Simulation summary

## YMoN$_{3}$ (Ama2, orthorhombic), +0.75% biaxial strain in the (010) plane
DFT (r2SCAN) results
lattice constant a: 3.769 Å
lattice constant b: 14.35 Å
lattice constant c: 5.446 Å
density: 5.117 g/cm³
mean distance to the nearest neighbour: 1.946 Å
shortest distance from N to its first shell of neighbours: 1.778 Å

## MgYAu$_{2}$Cd$_{2}$ (P-3m1, trigonal), +0.5% biaxial strain in the (0001) plane
DFT (r2SCAN) results
lattice constant a: 4.749 Å
lattice constant c: 6.537 Å
density: 9.520 g/cm³
mean distance to the nearest neighbour: 2.879 Å
shortest distance from Cd to its first shell of neighbours: 2.753 Å
longest distance from Cd to its first shell of neighbours: 3.498 Å

## CaCuSi3 (I4mm)
DFT (r2SCAN) results
lattice constant a: 4.160 Å
lattice constant c: 9.715 Å
density: 3.712 g/cm³
mean distance to the nearest neighbour: 2.516 Å

## zircon-type ScVO$_{4}$
DFT (r2SCAN) results
lattice constant a: 6.780 Å
lattice constant c: 6.117 Å
density: 3.777 g/cm³
mean distance to the nearest neighbour: 1.773 Å
expt.: a = 6.779, c = 6.132 Å (powder X-ray diffraction), density 3.6 g/cm³

## TiNbAl$_{2}$ (P4/mmm, tetragonal)
DFT (r2SCAN) results
lattice constant a: 3.980 Å
lattice constant c: 4.106 Å
density: 4.971 g/cm³
mean distance to the nearest neighbour: 2.814 Å

## CdZnSn$_{2}$Bi$_{4}$ (I-4, tetragonal), at 4.5 GPa
DFT (r2SCAN) results
lattice constant a: 6.415 Å
lattice constant c: 12.89 Å
density: 7.833 g/cm³
mean distance to the nearest neighbour: 2.713 Å
mean distance from the Bi site to its 4 nearest neighbours: 2.785 Å

## RbCdYBr$_{5}$Cl (P1, triclinic)
DFT (r2SCAN) results
lattice constant a: 7.113 Å
lattice constant b: 7.143 Å
lattice constant c: 7.509 Å
density: 3.593 g/cm³
mean distance to the nearest neighbour: 2.792 Å
shortest distance from Y to its first shell of neighbours: 2.631 Å

## InAl3AsSb3 (Cm), +3% biaxial strain in the (001) plane
hybrid DFT (HSE06) results
lattice constant a: 14.80 Å
lattice constant b: 4.470 Å
lattice constant c: 7.389 Å
density: 4.410 g/cm³
mean distance to the nearest neighbour: 2.633 Å
shortest distance from In to its first shell of neighbours: 2.786 Å

## Al$_{3}$PAsSb (C222, orthorhombic), -1% uniaxial strain along [010]
DFT (r2SCAN) results
lattice constant a: 5.793 Å
lattice constant b: 17.14 Å
lattice constant c: 5.794 Å
density: 3.562 g/cm³
mean distance to the nearest neighbour: 2.455 Å
shortest distance from Sb to its first shell of neighbours: 2.607 Å

## Ni$_{3}$Ga$_{2}$In (P4/mmm, tetragonal)
DFT (r2SCAN) results
lattice constant a: 2.950 Å
lattice constant c: 8.972 Å
density: 9.154 g/cm³
mean distance to the nearest neighbour: 2.512 Å
mean distance from In to its 8 nearest neighbours: 2.751 Å

## V5In (Cmmm)
DFT (r2SCAN) results
lattice constant a: 4.459 Å
lattice constant b: 12.49 Å
lattice constant c: 3.120 Å
density: 7.062 g/cm³
mean distance to the nearest neighbour: 2.508 Å
mean distance from In to its 14 nearest neighbours: 2.887 Å

## 2H-AlN
DFT (r2SCAN) results
lattice constant a: 3.107 Å
lattice constant c: 4.979 Å
density: 3.271 g/cm³
mean distance to the nearest neighbour: 1.888 Å
mean distance from Al to its 4 nearest neighbours: 1.891 Å
expt.: a = 3.11 Å (hP4), density 3.26 g/cm³ (hexagonal, theoretical)

## InAlTe$_{3}$ (P2$_{1}$/m, monoclinic)
HSE06+D3 results
lattice constant a: 8.336 Å
lattice constant b: 4.117 Å
lattice constant c: 10.58 Å
density: 4.921 g/cm³
mean distance to the nearest neighbour: 2.687 Å
β of the conventional cell: 102.7 °

## rutile SnO$_{2}$ (P4$_{2}$/mnm, tetragonal), at 15 GPa
DFT (PBEsol) results
lattice constant a: 4.643 Å
lattice constant c: 3.178 Å
density: 7.307 g/cm³
mean distance to the nearest neighbour: 2.006 Å
shortest distance from Sn to its first shell of neighbours: 2.006 Å
longest distance from Sn to its first shell of neighbours: 2.039 Å
expt.: SnO2 (P42/mnm) at ambient pressure: a = 4.74, c = 3.187 Å (powder, room-temperature XRD); SnO2 (rutile, P42/mnm) at ambient pressure: density 6.994 g/cm³

## CaAg$_{5}$ (F-43m, cubic)
DFT (r2SCAN) results
lattice constant a: 7.816 Å
density: 8.060 g/cm³
mean distance to the nearest neighbour: 2.916 Å

## Mg$_{3}$Zn$_{2}$Se$_{5}$ (I-4m2, tetragonal)
DFT (r2SCAN) results
lattice constant a: 4.115 Å
lattice constant c: 29.31 Å
density: 4.005 g/cm³
mean distance to the nearest neighbour: 2.518 Å
shortest distance from Se to its first shell of neighbours: 2.472 Å
longest distance from Se to its first shell of neighbours: 2.563 Å